FeAu<sub>3</sub> in I4/mmm, no. 139 / SevenNet-l3i5 (machine-learned potential) / lowest optical-branch frequency at the BZ center (negative for an imaginary mode): 74.89 cm-1
Sc<sub>5</sub>TiW<sub>2</sub>Zn<sub>4</sub> in I4mm, no. 107 / DFT-PBEsol / average volume per atom: 18 Å³/atom
CsICl<sub>6</sub> in R-3m, no. 166 / DFT-r2SCAN / lowest optical-branch frequency at the BZ center (negative for an imaginary mode): -27.20 cm-1 / mean high-frequency relative permittivity: 3.550 / mean long-wavelength refractive index: 1.884 / optical anisotropy Δn (n<sub>e</sub> − n<sub>o</sub>): 0.112
wurtzite zinc telluride, +2.4% biaxial (10-10) strain at constant perpendicular cell length / mBJ / computed E<sub>g</sub> (direct): 2.193 eV [experiment: ZnTe (P63mc): band gap 2.3 eV (nanostructure, micro-photoluminescence of single nanowires at room temperature)]
MgCuZn<sub>2</sub> in P4/mmm, no. 123 / DFT-r2SCAN / average volume per atom: 15 Å³/atom
Ni<sub>2</sub>Ag<sub>3</sub> in R-3m, no. 166 / DFT-r2SCAN / density of states within about 0.2 eV of the Fermi energy: 0.773 states/eV per atom / spin polarization ratio near the Fermi energy: -62.95 %
LaPtAs in P-6m2, no. 187 / vdW-DF2 / lowest optical-branch frequency at the BZ center (negative for an imaginary mode): -42.24 cm-1
GeSi4C5 in I-4, on the lattice of SnSi4C5 / DFT-r2SCAN / average nearest-neighbor distance ⟨d<sub>NN</sub>⟩: 1.930 Å / average Ge-site bond length (4 nearest neighbors): 2.015 Å